Calculated properties

Compound & Symmetry & System & Theory & Remark & Result & expt. \\
\hline
W2SeSTe2 & Pm & - & rVV10 & - & compression modulus 47 GPa & - \\
stannite Ag2CdSnSe4 & - & - & MS2 & doubtful: the gap is so narrow that the bands may be crossed or inverted & calculated lowest direct band-gap energy E_dir 0.041 eV & - \\
Rb2Mg2PSb & P4mm & - & DFT-PBEsol & - & elastic stiffness constant C13 13.42 GPa; elastic stiffness constant C33 32.85 GPa; elastic stiffness constant C44 11.51 GPa; VRH Poisson's ratio 0.223; isotropic aggregate V_P 3.638 km s⁻¹; transverse acoustic velocity v_T in polycrystalline form 2.173 km s⁻¹ & - \\
LaCoNiP2 & I-4m2 & +2% biaxial strain parallel to (001) & DFT-PBEsol & without LO-TO splitting & highest optical phonon frequency at Γ 346 1/cm & - \\
ZnSe & - & -2% biaxial strain parallel to (110) & DFT (LDA) & - & mean atomic volume 20.9 A^3/atom & unstrained ZnSe (F-43m): volume 22.76 Å³/atom (diffraction) \\
YO2 & C2/m & - & r²SCAN+D3(BJ)-ATM & - & ⟨ε_∞⟩ 3.880; long-wavelength index of refraction (isotropic average) 1.970 & - \\
InAl3P3Bi & P3m1 & under an applied pressure of 4.5 GPa & HSEsol & without LO-TO splitting & highest optical phonon frequency at Γ 480 1/cm & - \\
TaTiPd2 & P4mm & - & r²SCAN+SOC & - & heat of formation -0.49 eV atom⁻¹ & - \\
HfRh2Zn & Pmmm & with the lattice vectors of TaRh2Zn & DFT-r2SCAN & - & electron-phonon coupling parameter 0.173; electron mean free path at room temperature 20.52 nm & - \\
BaPd2Au & R-3m & - & DFT-HSE06 & - & density of states within about 0.2 eV of the Fermi energy 0.265 states/eV per atom; mean magnitude of the group velocity on the Fermi surface 10.30 10⁵ m/s & - \\
CdGeN2 & I-42d & +1.6% biaxial strain parallel to (001) & DFT-r2SCAN & - & cell length a 5.012 Å; length of lattice vector c 8.430 Å; density 6.684 g/cm3; mean nearest-neighbour distance 1.975 Å; shortest bond length from N to its first coordination sphere 1.869 Å; longest N bond length in the first coordination shell 1.869 Å & - \\
Fr2LuAgBr6 & Fm-3m & +0.75% [110] uniaxial strain & rVV10 & - & calculated electronic band gap 2.66 eV & - \\
V2Pd & Fmmm & - & r²SCAN+SOC & - & lowest optical-branch frequency at the BZ center (negative for an imaginary mode) 67.94 1/cm & - \\
fluorite CdF2 & - & -2.25% [111] uniaxial strain & DFT-HSE06 & - & calculated lowest direct band-gap energy E_dir 5.666 eV & unstrained CdF2 (Fm-3m): smallest direct gap 8.7 eV \\
HfTaRh6 & P4/mmm & - & DFT-PBEsol & - & mean atomic volume 14.5 A^3/atom & - \\
ZrNb2N3 & P4/nmm & - & r²SCAN+SOC & - & density of states within about 0.4 eV of the Fermi energy 0.396 states/eV per atom & - \\
K2AgSb & Cmcm & - & LAK & - & heat of formation -0.50 eV atom⁻¹ & - \\
RbK2TeH & P4/mmm & - & MACE-MPA-0 (machine-learned potential) & - & compression modulus 18 GPa & - \\
Ag2PbCdCl6 & R3 & - & DFT-PBEsol & - & calculated lowest direct band-gap energy E_dir 2.456 eV & - \\
TaFePtPd & I-4m2 & - & PET-OMat-S (machine-learned potential) & - & mean atomic volume 14.9 A^3/atom & - \\
Cd4HgS3Se2 & Imm2 & - & DFT-PBEsol & - & conduction-band effective mass 0.05 m_e & - \\
CoCu7 & Fm-3m & - & PET-OMat-S (machine-learned potential) & not the ground state & heat of formation 0.08 eV atom⁻¹ & - \\
Ti2Nb2Ru & R-3m & - & DFT-r2SCAN & - & cell length a 4.607 Å; length of lattice vector c 13.41 Å; density 7.736 g/cm3; mean nearest-neighbour distance 2.586 Å & - \\
Co2PbGe2 & P-3m1 & - & DFT (LDA) & - & heat of formation 0.15 eV atom⁻¹ & - \\